- Hg<sub>3</sub>Li(0001) slab in P6<sub>3</sub>/mmc, #194, 9.4 Å thick film: DFT-LDA DOS near E<sub>F</sub> (about ±0.2 eV) 0.331 states/eV per atom
- NaCl-type GaN: DFT (PBE) theoretical electronic band gap 0.61 eV; vs experiment: GaN (wurtzite, P63mc): band gap 3.44 eV (300 K)
- MoK<sub>2</sub>Cl<sub>6</sub>(1 1 1) slab in Fm-3m, #225, 22.5 Å thick film: DFT (PBEsol) theoretical electronic band gap 0.00 eV
- Ti<sub>2</sub>HfBa<sub>3</sub>O<sub>9</sub> in Pmm2, #25, neutral point defect Hf<sub>Ba</sub> (site 2 of 2), relative to the pure elements, supercell of 30 atoms: r2SCAN meta-GGA (remark: doubtful: it includes the strain energy of another functional's geometry) ΔE<sub>f</sub> 2.57 eV
- β-HgS in F-43m, Li substituting for Hg, 1 in 16: r2SCAN meta-GGA theoretical E<sub>gap</sub> (HOMO-LUMO) 0.000 eV, theoretical max. energy gap near E<sub>F</sub> 0.238 eV; vs experiment: HgS (F-43m): optical gap 0.54 eV (film, absorption edge from transmission and reflection)
- 1T-HfS<sub>2</sub>, two-dimensional crystal, layer count 3: LDA+SOC theoretical direct band gap 1.711 eV
- NiCu in P-6m2, (11-20) surface, 7.4 Å film: DFT (PBEsol) average nearest-neighbor distance ⟨d<sub>NN</sub>⟩ 2.384 angstrom, film thickness (nucleus to nucleus) 6.128 angstrom, minimum distance between any two atoms 2.327 angstrom
- ordered Mg<sub>0.5</sub>Zn<sub>0.5</sub>O(0 1 0) slab in C2/m, #12, 6.0 Å thick film: rigid-ion Morse (force field) surface energy σ 1.96 J m-2
- Pd<sub>4</sub>Te<sub>3</sub>SeS<sub>4</sub> in P1, #1: DFT (PBE) (remark: doubtful: it includes the strain energy of another functional's geometry) heat of formation -0.19 eV atom⁻¹
- HgK<sub>2</sub>O<sub>2</sub>(1 0 0) slab in I4/mmm, #139, 7.8 Å thick film: BLYP ionization potential 2.10 eV
- SnMgN<sub>2</sub> in P3m1, #156: DFT (PBE) volume 14.4 Å³/atom
- Hf2S3Se in Cm, sheet, 3 layers: r2SCAN+D3(BJ) ionization potential 6.34 eV
- B8 BaO, neutral point defect v<sub>O</sub>, 36 atoms per supercell: DFT (PBEsol) theoretical max. energy gap near E<sub>F</sub> 2.114 eV, theoretical E<sub>gap</sub> (HOMO-LUMO) 0.353 eV; vs experiment: undoped BaO (Fm-3m): band gap 4.2 eV (single crystal)
- WMoP2As2 in P1: DFT (PBEsol) DOS near E<sub>F</sub> (about ±0.4 eV) 0.219 states/eV per atom
- BC8 Ge(1 1 0) slab, 7.3 Å film with H-terminated surfaces: DFT-LDA E<sub>surf</sub> with the bulk solid and H<sub>2</sub> molecules as reference states 0.295 J m-2
- Zn<sub>2</sub>C(0 0 1) slab in P4<sub>2</sub>/mnm, #136, 8.2 Å thick film: optB86b-vdW DOS near E<sub>F</sub> (about ±0.2 eV) 0.225 states/eV per atom